Computed values

compound; space group; case; functional; remark; result; measured
CaMg₂Se₃ (calcium magnesium selenide); #164; -; r²SCAN; -; volume 22.3 Å³ per atom; -
Sc₂ZrN₃ (scandium zirconium nitride); #71; uniaxial strain ∥ [010]: -1.5%, transverse dimensions constant; HSE12s; -; lowest optical phonon at the zone centre (negative if imaginary) 226.5 cm⁻¹; -
cubic perovskite strontium ferrate(IV); #221; -; r²SCAN; without LO-TO splitting; top optical phonon 537 cm⁻¹; highest zone-centre phonon 559 cm⁻¹ (cubic perovskite, 300 K, far-infrared ellipsometry)
Cd₆TiO₈ (cadmium titanium oxide); #225; -; PBEsol; doubtful: the gap is so narrow that the bands may be inverted; mean electron mass 0.19 electron masses; -
Mg3CdO4; P4/nmm; -; PBEsol; -; elastic Debye temperature 635.8 K; -
ordered ZrNbSn₀.₇₅Ge₀.₂₅; #38; -; rVV10; doubtful: it includes the strain energy of another functional's geometry; energy of formation -0.37 eV per atom; -
PbGe₂Te₃; #8; +2% biaxial strain parallel to (001); r²SCAN; -; volume 31.9 Å³ per atom; -
PtPbBiO6; P312; +2.4% biaxial strain in the (0001) plane, other dimensions held; LDA; -; density of states within about 0.2 eV of the Fermi level 0.464 states/eV per atom; -
SnS₂ (stannic sulfide); #227; uniaxially strained by -2.4% along [001]; HSE06; without LO-TO splitting; top optical phonon 330 cm⁻¹; unstrained SnS2 (P-3m1): highest zone-centre phonon 339 cm⁻¹ (single crystal, room-temperature far-infrared reflectivity)
Bi₃S₃O₂; #139; uniaxially strained by -3% along [100]; HISS; -; calculated smallest direct gap 0.877 eV; -
Ta₂WB₂ (tantalum tungsten boride); #127; -; PBEsol; -; "lowest optical phonon at the zone centre (negative if imaginary) 133.1 cm⁻¹; resistivity from phonons at 300 K (in the basal plane) 22.91 μΩ cm; resistivity from phonons at 300 K (along c) 14.15 μΩ cm; electron-phonon coupling constant λ 0.193; electrons' mean free path at 300 K 13.34 nm"; -
CsCaCl₃ (caesium calcium chloride); #127; -; DD-PBE0; -; calculated smallest direct gap 8.720 eV; -
SnZnS₂ (tin zinc sulfide); #5; -; optB88-vdW; -; calculated smallest direct gap 1.448 eV; -
ordered Si₁.₅Ge₁.₅N₄; #9; -; r²SCAN; -; static permittivity 8.3; -
In₃PAs₂; #44; -; r²SCAN; without LO-TO splitting; top optical phonon 310 cm⁻¹; -
Sc3GaO; Pm-3m; -; HSE06; doubtful: it includes the strain energy of another functional's geometry; energy of formation -1.56 eV per atom; -
CaHN; #107; -; r2SCAN+D3(BJ); -; static permittivity 13.2; -
A15 SnMo₃; -; -3% biaxial strain in (001), no Poisson relaxation; HISS; without LO-TO splitting; top optical phonon 299 cm⁻¹; -
ordered ZnS₀.₂₅Se₀.₅Te₀.₂₅; #160; -; PET-OMat-S (machine-learned potential); -; lowest optical phonon at the zone centre (negative if imaginary) 37.65 cm⁻¹; -
CdMgO2; P4/mmm; -; LDA; -; lowest optical phonon at the zone centre (negative if imaginary) 150.2 cm⁻¹; -
Al₃P₂As; #156; -; MS2; -; calculated smallest direct gap 2.884 eV; -
CdHg5S4Se2; P1; -; HSE06+D3(BJ); -; energy of formation -0.38 eV per atom; -
AgYNa₂I₅Br; #1; -; r²SCAN; -; lowest optical phonon at the zone centre (negative if imaginary) 22.58 cm⁻¹; -
MoIr₂Cu intermetallic; #123; -; HSEsol; -; elastic Debye temperature 409.4 K; -